DFT results

1. CdCl2-type NiCl2: MS2 a-axis length 3.467 angstrom, c lattice constant 18.535 angstrom [measured: a = 3.48 Å]
2. In4P6S18 in No. 14: r²SCAN+D3 average volume per atom 22.4 Å³ per atom [measured: volume = 22.39 Å³/atom (diffraction)]
3. Nb3KO8 in No. 63: r²SCAN+rVV10 average volume per atom 14.9 Å³ per atom [measured: volume = 14.91 Å³/atom (diffraction)]
4. face-centered cubic Rh: r²SCAN+D3 orientation-averaged shear modulus G 170 GPa, orientation-averaged Young's modulus 427 GPa, isotropic Poisson's ratio 0.259, second-order elastic constant C11 465 GPa, second-order elastic constant C12 211 GPa, second-order elastic constant C13 211 GPa [measured: shear modulus = 153 GPa, Young's modulus = 370 GPa, Poisson's ratio = 0.26 (fcc, 293 K), C11 = 412.6 GPa (single crystal, 300 K), C12 = 193.5 GPa (single crystal, 300 K)]
5. Hg3AsS4Cl in No. 186: PBE0 theoretical VBM–CBM gap 3.19 eV [measured: band gap = 2.41 eV (optical absorption)]
6. GaBa2Se4 in No. 14: vdW-DF2 average volume per atom 33.9 Å³ per atom
7. CdSiO3 in P21/c: r²SCANh theoretical VBM–CBM gap 4.23 eV [measured: band gap = 5.1 eV (powder, 10 K, synchrotron UV-VUV luminescence excitation edge)]
8. eulytite-type Bi4Ge3O12: BLYP formation enthalpy -1.48 eV/atom
9. KNbO3 in Pm-3m: vdW-DF-cx K_0 187 GPa [measured: KNbO3 (Amm2): bulk modulus = 142 GPa (high-pressure X-ray diffraction)]
10. V3BiPb3O12 in No. 9, on the r2SCAN structure: CAM-B3LYP theoretical minimum direct energy gap 6.78 eV
11. CuBaTeF in No. 129: BEEF-vdW formation enthalpy -2.01 eV/atom
12. ZrSe3 in No. 11: revPBE static dielectric constant ε_0 10.0
13. ErSi in No. 63: GGA-PBE formation enthalpy -0.82 eV/atom
14. B6O in No. 166: optB88-vdW K_0 227 GPa [measured: bulk modulus = 243 GPa (polycrystal, 99% dense, pulse-echo ultrasound)]
15. rock-salt PbTe: r²SCAN+D3 longitudinal sound velocity 3.14 km/s, transverse sound velocity v_t 1.84 km/s, T_Debye 178 K [measured: longitudinal speed of sound = 2910 m/s (rock-salt, ultrasonic), transverse speed of sound = 1600 m/s (NaCl type), Debye temperature = 176.9 K (from elastic constants, ultrasonic pulse echo)]
16. InNd4SbS9 in No. 96: r²SCANh average volume per atom 24.3 Å³ per atom [measured: volume = 23.53 Å³/atom (293 K, diffraction)]